Calculations on NiW₃B₄ (space group Cm) with GGA-PBEsol yield a volume of 9.9 Å³/atom.

Calculations on ZrPt2Zn (space group P4/mmm) with BLYP yield a volume of 17.7 Å³/atom.

Calculations on KAlGeO₄ (space group I4̄) with SevenNet-0+D3(BJ) (machine-learned potential) yield a volume of 16.1 Å³/atom.

With PET-MAD-S 1.6 (machine-learned potential), we obtain for BaLa₂Cd (space group P4mm) a volume of 37.1 Å³/atom.

Calculations on Mg₃ZnSe₄ (space group I4̄2m) with HISS yield a volume of 25.3 Å³/atom.

Calculations on Hf₃TaC₂N₂ (space group Cmmm) with GGA-PBEsol yield a volume of 11.5 Å³/atom.

With HSE, we obtain for Rb₃KO₂ (space group P4̄m2) a volume of 25.1 Å³/atom.

With r2SCAN-L, we obtain for Sc₄As₃N (space group Pm3̄m) a volume of 18.4 Å³/atom.

With HSEsol, we obtain for Ti₂H (space group C2/m) a volume of 11.5 Å³/atom.

Calculations on Cu₃AgIn (space group Cm) (at a pressure of 10 GPa) with GGA-PBEsol yield a volume of 13.4 Å³/atom.

Calculations on CdI2-type hafnium diselenide (at a pressure of 1 GPa) with rev-vdW-DF2 yield a volume of 24.1 Å³/atom.

With GGA-PBEsol, we obtain for NbW₃ (space group Immm) (at a pressure of 8 GPa) a volume of 15.6 Å³/atom.

With r²SCAN, we obtain for Ba₂IBr₃ (space group P4̄m2) a volume of 40.9 Å³/atom.

With GGA-PBEsol, we obtain for In2AlGaS4 (space group Cm) (+0.5% biaxial strain in the (010) plane) a volume of 23.3 Å³/atom.

Calculations on GeSiC₂ (space group P4̄m2) ((001) plane strained biaxially by +2%) with r²SCAN yield a volume of 11.4 Å³/atom.

Calculations on ZrSiO₄ (zirconium silicate) (space group F4̄3m) with LDA yield a volume of 22.8 Å³/atom. In experiments on ZrSiO4 (I41/amd), the volume is 10.88 Å³/atom (diffraction).

With SCAN, we obtain for La₃As₂Bi (space group P3̄m1) a volume of 31.7 Å³/atom.

Calculations on Hf6Al3CN2 (space group C2/m) with r²SCAN yield a volume of 15.9 Å³/atom.

Calculations on Li₄Ba₂Ca₂SbAs₃ (space group Cm) with HSE yield a volume of 24.7 Å³/atom.

With optB86b-vdW, we obtain for MnIr₇ (space group Fm3̄m) (remark: not the ground state) a volume of 14.1 Å³/atom.

Calculations on rhombohedral graphite (carbon) ((0001) plane strained biaxially by -2.4%) with rev-vdW-DF2 yield a volume of 8.3 Å³/atom. Measurements on unstrained C (R-3m) find a volume of 8.74 Å³/atom (diffraction).

With HSE, we obtain for Ta5V (space group Cmmm) (+2.25% biaxial strain in the (010) plane) a volume of 17.7 Å³/atom.

Calculations on Al₄PAs₂Sb (space group I4̄) with r²SCAN yield a volume of 23.8 Å³/atom.

Calculations on InAl2GaBAs5 (space group Cm) (+1% biaxial strain in the (001) plane) with r²SCAN yield a volume of 22.0 Å³/atom.